Task: estimate the HSE06@PBE result for neutral V_O (next to 4 Zn) in trigonal MgO2Zn (P3m1) (32-atom cell).
Answer: calculated widest band gap in the vicinity of the Fermi level 2.865 eV and calculated energy gap between occupied and unoccupied states 2.865 eV
Experiment gives Mg0.5Zn0.5O (alloy) a band gap of 4.5 eV (film).

Task: estimate the HSE06@PBE result for neutral V_O (site 2 of 3) in orthorhombic GeO8Sn3 (Cmmm) (24-atom cell).
Answer: calculated widest band gap in the vicinity of the Fermi level 2.676 eV and calculated energy gap between occupied and unoccupied states 2.676 eV

Task: estimate the HSEsol result for tetragonal BaCaO8W2 (I-4).
Answer: calculated widest band gap in the vicinity of the Fermi level 5.808 eV and calculated energy gap between occupied and unoccupied states 5.808 eV

Task: estimate the GGA-PBEsol result for Pt_Cu in stannite Cu2Se4SnZn (25% Pt).
Answer: calculated widest band gap in the vicinity of the Fermi level 0.306 eV and calculated energy gap between occupied and unoccupied states 0.000 eV
When undoped Cu2Se4SnZn (I-4) is measured, the band gap is 1.04 eV.

Task: estimate the HSE result for trigonal Cd2MgS4Zn (P3m1).
Answer: calculated widest band gap in the vicinity of the Fermi level 2.623 eV and calculated energy gap between occupied and unoccupied states 2.623 eV

Q: What does GFN1-xTB (tight binding) give for tetragonal GeSi7 (P-42m) (under +2.4% of biaxial strain in the (001) plane)?
A: The calculated widest band gap in the vicinity of the Fermi level is 0.207 eV and the calculated energy gap between occupied and unoccupied states is 0.207 eV.

Q: What does PBE0@PBE give for monoclinic Hf3N4O6Zr3 (Cm)?
A: The calculated widest band gap in the vicinity of the Fermi level is 5.023 eV and the calculated energy gap between occupied and unoccupied states is 5.023 eV.

Q: What does DFT-LDA give for B_Si (site 4 of 5) in rhombohedral Si13Sn (R3) (1 in 26)?
A: The calculated widest band gap in the vicinity of the Fermi level is 0.316 eV and the calculated energy gap between occupied and unoccupied states is 0.000 eV.

Q: What does B3LYP give for hexagonal MoS4W (P-6m2)?
A: The calculated widest band gap in the vicinity of the Fermi level is 1.982 eV and the calculated energy gap between occupied and unoccupied states is 1.982 eV.
In the lab, MoS4W (alloy, P63/mmc) shows a band gap of 1.4 eV (photoluminescence at ambient conditions).

Task: estimate the GGA-PBE result for MgGeO3 (R32).
Answer: calculated widest band gap in the vicinity of the Fermi level 2.925 eV and calculated energy gap between occupied and unoccupied states 2.925 eV
Measurements on MgGeO3 (Pbca) find an optical gap of 5.68 eV (polycrystal, 295 K, diffuse reflectance).

Task: estimate the r2SCAN+D3(BJ) result for Cl_S (next to 2 Pt and 1 Sn) in monoclinic PtS4Sn (C2/m) (1 in 24).
Answer: calculated widest band gap in the vicinity of the Fermi level 0.798 eV and calculated energy gap between occupied and unoccupied states 0.000 eV

Task: estimate the HSE result for P_Si (site 5 of 9) in trigonal GeSi3 (P3m1) (1 in 27).
Answer: calculated widest band gap in the vicinity of the Fermi level 0.755 eV, calculated energy gap between occupied and unoccupied states 0.000 eV and maximum local spin moment 0.024 μB

Task: estimate the GGA-PBE result for As_S in rhombohedral AuNa3S2 (R-3c) (12.5% As).
Answer: calculated widest band gap in the vicinity of the Fermi level 1.786 eV and calculated energy gap between occupied and unoccupied states 0.000 eV

Q: What does HSE06@PBE give for trigonal MgO3Zn2 (P3m1)?
A: The calculated widest band gap in the vicinity of the Fermi level is 3.032 eV and the calculated energy gap between occupied and unoccupied states is 3.032 eV.
Experimentally, MgO3Zn2 (alloy, P63mc) has a band gap of 3.99 eV (film, optical transmission).

Task: estimate the DFT-LDA result for neutral H_i in rhombohedral Mg3O5Zn2 (R-3m) (40-atom cell).
Answer: calculated widest band gap in the vicinity of the Fermi level 2.130 eV and calculated energy gap between occupied and unoccupied states 0.000 eV

Q: What does r²SCAN give for neutral O_i in monoclinic SSeTe2Zn4 (Cm) (32-atom cell)?
A: The calculated widest band gap in the vicinity of the Fermi level is 1.568 eV and the calculated energy gap between occupied and unoccupied states is 1.568 eV.